Benchmark for gamma-brass Ag5Zn8

Band gap
- calculated, DFT (r2SCAN): 0.00 eV
- calculated, DFT-PBEsol: 0.00 eV
- calculated, DFT-PBE: 0.00 eV
- expt.: 0 eV (metallic, no gap)

Volume
- calculated, CHGNet 0.3.0 (machine-learned potential): 16.17 Å³/atom
- calculated, DFT-PBEsol: 15.09 Å³/atom
- calculated, DFT (r2SCAN): 15.42 Å³/atom
- expt.: 15.62 Å³/atom (diffraction)

Formation energy
- calculated, DFT-PBEsol: -0.071 eV/atom
- calculated, PET-MAD-S 1.6 (machine-learned potential): -0.043 eV/atom
- calculated, DFT (r2SCAN): -0.033 eV/atom
- expt.: -59.8 kJ/mol, or -0.0477 eV/atom (formation enthalpy, γ-brass, 298 K)
- expt.: -103 kJ/mol, or -0.0824 eV/atom (formation enthalpy, 298 K)